{"formula": "vacancy-ordered double perovskite Cs2TiCl6", "case": "shear strain of +2.25% between the [110] and [001] directions", "xc": "r2SCANh", "calculated band gap [eV]": 3.40, "experiment": "Cs2TiCl6 (Fm-3m): optical gap 2.54 eV (film, optical absorption onset)"}
{"formula": "SnMoO5", "sg": "Amm2", "xc": "DFT-LDA", "remark": "doubtful", "density of states within about 0.2 eV of the Fermi level [states/eV per atom]": 0.153}
{"formula": "Ir3Ge7", "sg": "Im-3m", "xc": "r2SCAN meta-GGA", "density of states within about 0.4 eV of the Fermi level [states/eV per atom]": 0.163}
{"formula": "Li2TaNbO6", "sg": "P4/mmm", "xc": "SevenNet-0 (machine-learned potential)", "formation energy [eV per atom]": -2.47}
{"formula": "MgZn2Se3", "sg": "P3m1", "xc": "GW (G0W0 from PBEsol)", "calculated smallest direct gap [eV]": 2.495}
{"formula": "ZnCdW2O8", "sg": "P2", "case": "under uniaxial strain of -0.8% in the [100] direction", "xc": "r2SCAN meta-GGA", "calculated smallest direct gap [eV]": 3.369}
{"formula": "delta′-NbN", "xc": "r2SCAN meta-GGA", "formation energy [eV per atom]": -1.36, "experiment": "NbN (phase not stated): formation enthalpy -59 kcal/mol (298 K)"}
{"formula": "AlH2F", "sg": "P4/mmm", "case": "in the unit cell of GaH2F", "xc": "r2SCAN meta-GGA", "remark": "without LO-TO splitting", "highest zone-center phonon frequency [cm⁻¹]": 1931}
{"formula": "NbWTe4", "sg": "P-6m2", "xc": "rev-vdW-DF2", "lattice constant a [Å]": 3.601, "lattice constant c [Å]": 13.89, "density [g/cm³]": 8.381, "mean distance to the nearest neighbour [Å]": 2.770}
{"formula": "SrZrO3", "sg": "Cmcm", "xc": "optB88-vdW", "calculated band gap [eV]": 3.59}
{"formula": "Ba3ZrTi2O9", "sg": "P4mm", "case": "(001) in-plane biaxial strain of -1%", "xc": "SCAN", "energy relative to the unstrained cell [meV/atom]": 2.408, "mean in-plane stress, positive in tension [GPa]": -2.911}
{"formula": "Nb2CN", "sg": "R-3m", "case": "(10-10) in-plane biaxial strain of +0.5%", "xc": "SevenNet-0 (machine-learned potential)", "volume [Å³ per atom]": 11.4}
{"formula": "Ba4CaCr5O15", "sg": "P4/m", "xc": "r2SCAN meta-GGA", "net magnetic moment [μB per atom]": 0.40}
{"formula": "TaSbS5", "sg": "Pm", "case": "at 12 GPa", "xc": "PET-OMat-S (machine-learned potential)", "volume [Å³ per atom]": 20.1}
{"formula": "Lu2GaAlO6", "sg": "R3", "xc": "r2SCAN meta-GGA", "hole mass (harmonic mean over directions) [m_e]": 1.908}
{"formula": "Sn2NBr", "case": "sheet", "xc": "WC", "ionization potential [eV]": 5.58}